Simulation summary

VMnFe4Si2 in P4/mmm | r2SCAN | largest atomic moment: 2.70 μB | magnetisation: 0.00 T | size of the spin polarisation at Fermi level: 0.0 % | lead of parallel spins over the best other order: -17 meV per magnetic atom
Mg7V2O9 (magnesium vanadium oxide) in P-31m | PBE | largest atomic moment: 2.00 μB | magnetisation: 0.00 T | lead of parallel spins over the best other order: -352 meV per magnetic atom
Na2Fe2MoO5 (sodium iron molybdenum oxide) in C2 | r2SCAN+U | largest atomic moment: 4.00 μB | magnetisation: 0.96 T | lead of parallel spins over the best other order: -34 meV per magnetic atom
L12 Fe3Ga in Pm-3m | r2SCAN | largest atomic moment: 2.60 μB | magnetisation: 1.75 T | size of the spin polarisation at Fermi level: 48 % | lead of parallel spins over the best other order: 155 meV per magnetic atom; vs experiment: Fe3Ga (Fm-3m): ordered moment = 2.18 μB (for Fe, 298 K, site D)
NiPd2F6 (nickel palladium fluoride) in P4_2/mnm | r2SCAN+U | largest atomic moment: 1.72 μB | magnetisation: 0.00 T | lead of parallel spins over the best other order: -61 meV per magnetic atom
CsGdSnS4 (cesium gadolinium tin sulfide) in P2_1 | r2SCAN+rVV10 | largest atomic moment: 6.98 μB | magnetisation: 0.00 T | lead of parallel spins over the best other order: 0.0 meV per magnetic atom
Li2NpSe3 (lithium neptunium selenide) in Cmmm | r2SCAN | largest atomic moment: 3.04 μB | magnetisation: 0.00 T
Li2CrO3 in Fdd2 | r2SCAN+U | largest atomic moment: 1.70 μB | magnetisation: 0.46 T | lead of parallel spins over the best other order: 9 meV per magnetic atom
UPS in I4mm | r2SCAN (remark: the magnetic order is undecided) | largest atomic moment: 2.41 μB | magnetisation: 0.50 T | size of the spin polarisation at Fermi level: 73 % | lead of parallel spins over the best other order: 2 meV per magnetic atom; vs experiment: UPS (P4/nmm): saturation moment per atom = 0.3433 μB (single crystal, 20 K, vibrating-sample magnetometry); UPS (ZrSiS type, P4/nmm): ordered moment = 1.6 μB (for U)
RbNi4O6 (rubidium nickel oxide) in R-3m | r2SCAN+rVV10 | largest atomic moment: 0.34 μB | magnetisation: 0.08 T | size of the spin polarisation at Fermi level: 100 % | lead of parallel spins over the best other order: 0.0 meV per magnetic atom
LiCo2P3O10 in P2_1/m | r2SCAN+U | largest atomic moment: 2.64 μB | magnetisation: 0.00 T | lead of parallel spins over the best other order: -2 meV per magnetic atom
Mn-Ni-Al compound Mn2NiAl in Pmma | r2SCAN+rVV10 | largest atomic moment: 3.58 μB | magnetisation: 0.00 T | size of the spin polarisation at Fermi level: 0.0 % | lead of parallel spins over the best other order: -146 meV per magnetic atom
LiMnNiGe (lithium manganese nickel germanide) in F-43m | PBE | largest atomic moment: 3.22 μB | magnetisation: 0.00 T | size of the spin polarisation at Fermi level: 0.0 % | lead of parallel spins over the best other order: -1.5 meV per magnetic atom
CaCu(CO3)2 in P2_1/c | r2SCAN (remark: the magnetic order is undecided) | largest atomic moment: 0.70 μB | magnetisation: 0.11 T | lead of parallel spins over the best other order: 0.0 meV per magnetic atom
MgMn4BeAs4 (magnesium manganese beryllium arsenide) in I-42m | r2SCAN | largest atomic moment: 3.95 μB | magnetisation: 0.00 T | lead of parallel spins over the best other order: -465 meV per magnetic atom
Ce-Au-Sn compound CeAuSn in F-43m | r2SCAN | largest atomic moment: 0.98 μB | magnetisation: 0.00 T | lead of parallel spins over the best other order: -3 meV per magnetic atom